Calculated properties

compound; symmetry; system; theory; remark; result; experiment
TiGeSi₂N₄O₂; No. 1; -; DFT (LDA); doubtful; electron effective mass 1.34 mₑ; -
NaCoCrO4; Pmmn; -; DFT-r2SCAN; -; total magnetic moment per atom 0.29 μB per atom; -
ordered AlP₀.₂₅As₀.₇₅; No. 38; lattice fixed to that of Ga₄PAs₃; PBEsol+SOC; -; calculated minimum direct band gap 1.252 eV; -
ordered Cd₀.₅Zn₀.₅S; No. 156; -4.5% (0001) biaxial strain, out-of-plane dimension fixed; DFT (LDA); -; "strain energy 48.17 meV/atom; average of the two in-plane principal stresses (tension taken as positive) -8.711 GPa"; -
Au₂AgIn₃Sn₆; No. 8; -; DFT-PBE; -; density of states within about 0.4 eV of the Fermi energy 0.444 states/eV per atom; -
Co4Hf4Si7; I4/mmm; -3% biaxial strain in the (001) plane; DFT-PBE; -; lattice strain perpendicular to the (001) planes 1.673 %; -
palladium; No. 225; -; DFT-PBE; -; "density of states within about 0.2 eV of the Fermi energy 2.113 states/eV per atom; Fermi-surface average of vF 2.925 10⁵ m/s"; -
ordered Mg₀.₇₅Hg₀.₂₅F₂; No. 47; -; DFT-PBE; -; electron effective mass 0.72 mₑ; -
TaVO₅; No. 31; -; DFT-PBEsol; -; volume per atom 12.9 Å³/atom; TaVO5 (Pnma): volume 16.19 Å³/atom (diffraction)
Mn2CoSb2O8; P21/c; -; PBE+U; -; maximum local spin moment 4.580 μB; -
PbSnF4; C2221; +1% biaxial strain in the (010) plane; PET-OMAD-S (machine-learned potential); -; volume per atom 17.9 Å³/atom; -
Ti₄V₃MoN₄; No. 25; under biaxial strain of -1.5% in the (010) plane; PET-MAD-S 1.6 (machine-learned potential); -; volume per atom 11.5 Å³/atom; -
ordered Zr₀.₇₅Ti₀.₂₅N; No. 139; -; DFT (LDA); -; density of states within about 0.4 eV of the Fermi energy 0.396 states/eV per atom; -
CdCrTe₂; No. 160; -; DFT-PBEsol; -; "density ρ 5.541 g/cc; average nearest-neighbor distance ⟨dNN⟩ 2.700 Å; cell parameter a 4.466 Å; length of lattice vector c 21.84 Å; average distance from the Te site to its 4 nearest neighbors 2.737 Å"; -
ordered MoS₁.₅Se₀.₅; No. 156; shear strain of +1.2% between the [112̄0] and [0001] directions; DFT-r2SCAN; doubtful; electron effective mass 0.56 mₑ; -
InSc3N4; Pmm2; -; DFT-HSE06; -; calculated band gap 2.44 eV; -
RhCuAl; No. 156; -; DFT-PBEsol; -; volume per atom 13.2 Å³/atom; -
BAl₃P₂As₂; No. 25; -; DFT-PBEsol; -; orientationally averaged effective hole mass (harmonic average) 0.285 mₑ; -
ordered Ge₀.₂₅Si₀.₇₅; No. 11; -; PET-OMat-S (machine-learned potential); -; minimum optical phonon frequency ω_min at the Γ point (imaginary modes negative) 72.39 1/cm; -
LiBaAs; No. 187; under biaxial strain of +2.4% in the (0001) plane; DFT-PBE; -; volume per atom 28.7 Å³/atom; -
AgInAu₂Sn; No. 156; 2 GPa; DFT-PBE; -; density of states within about 0.2 eV of the Fermi energy 0.333 states/eV per atom; -
rubidium hexabromoantimonate(IV); No. 225; -3% (001) biaxial strain, out-of-plane dimension fixed; RPBE; -; density of states within about 0.2 eV of the Fermi energy 0.294 states/eV per atom; -
SbVSe₄; No. 187; -; PBE+D3(BJ); -; volume per atom 22.3 Å³/atom; -
GaAl₄BN₆; No. 8; -; PBE+D3; -; orientationally averaged effective hole mass (harmonic average) 0.789 mₑ; -